* β-InSe, 2D form, layer number N = 1: HSE06 hybrid DFT calculated band gap 2.41 eV [experimental value: InSe (P63/mmc): band gap = 1.34 eV (as the energy of the lowest free exciton, at 17 K, by optical absorption, on a single crystal)]
* B2 AuMg: PW91 calculated band gap 0.00 eV
* B1 ScN(001) surface, 20.3 Å thick film: HSE03 calculated band gap 0.72 eV [experimental value: bulk ScN (Fm-3m): band gap = 0.9 eV]
* Mg3Ru2 intermetallic (No. 213), (001) slab, 3.4 Å thick film: DFT (PBEsol) calculated band gap 0.00 eV
* strontium tin zirconium oxide (Sr2SnZrO6) (No. 87): HSE03 calculated band gap 5.55 eV
* lithium copper germanide (Li2CuGe) (No. 216): rSCAN calculated band gap 0.00 eV
* Ga3InTeSeS2 (No. 156): r²SCAN+D3(BJ)-ATM calculated band gap 1.02 eV
* γ-TaNO: HSE06@PBE calculated band gap 3.58 eV [experimental value: optical gap = 2.15 eV (roughly, at an unstated temperature)]
* Ga3In3S3TeSe2, 2D form: DFT-LDA calculated band gap 1.91 eV
* AsI3 (No. 162), 2D form, 2 layers thick: DFT-LDA calculated band gap 1.97 eV [experimental value: bulk AsI3 (R-3): band gap = 2.08 eV (293 K, indirect, optical absorption)]
* GaAl2Sb3 (P3m1): HSE06 hybrid DFT calculated band gap 1.28 eV
* hexagonal GaP(11-20) surface, 9.7 Å thick film: DFT (PBE) calculated band gap 1.59 eV [experimental value: GaP (P63mc): band gap = 2.19 eV (nanostructure, film, 10 K, photoluminescence excitation)]